B1 N4 P1 Si1 in R3, #146 / DFT-r2SCAN (remark: without LO-TO splitting) / highest zone-center phonon: 1391 cm⁻¹
Br2 Nb1 S2 in P-1, #2 / r²SCAN+rVV10 (remark: without LO-TO splitting) / highest zone-center phonon: 595 cm⁻¹
4H-BaRuO3 in P63/mmc / DFT-r2SCAN (remark: without LO-TO splitting) / highest zone-center phonon: 621 cm⁻¹; vs experiment: BaRuO3 (4-layer polytype, P63/mmc): highest zone-centre phonon = 619 cm⁻¹ (film, 300 K, Raman scattering)
Ag2ScAlO4 in P-3m1 / DFT-r2SCAN / mean phonon frequency (Ag): 121 cm-1 / mean phonon frequency (Sc): 310 cm-1 / mean phonon frequency (Al): 355 cm-1 / mean phonon frequency (O): 458 cm-1